When CsOs2O6 (Fd-3m) is measured, a = 10.149 Å (β-pyrochlore). According to PBEsol, β-pyrochlore CsOs₂O₆ has an a-axis lattice constant of 10.17 Å.

According to PBEsol, substitutional nickel on the copper site (NiCu) in NaCuO [I4/mmm] (substitution level 1/12) has an a-axis lattice constant of 8.732 Å, a unit-cell edge length c of 4.701 Å, a mean distance between the dopant and its 2 nearest neighbours of 1.779 Å and a ΔV/V (per-atom volumes) of -0.199 %.

In experiments on CuAsS (Pnma), a = 11.356, b = 3.754, c = 5.453 Å (diffraction, on the paper's own axes). In experiments on CuAsS (lautite, Pna21), the density is 4.9 g/cm³ (measured). According to PBE, lautite (CuAsS) has an a-axis lattice constant of 11.45 Å, a lattice parameter b of 3.837 Å, a unit-cell edge length c of 5.480 Å, a theoretical density of 4.705 g/cc, an average nearest-neighbor distance ⟨dNN⟩ of 2.302 Å and a shortest nearest-neighbor distance of 2.301 Å.

At the r2SCAN level, ordered Zn₂Sn₀.₅Si₀.₅O₄ [F-43m] shows an a-axis lattice constant of 8.411 Å.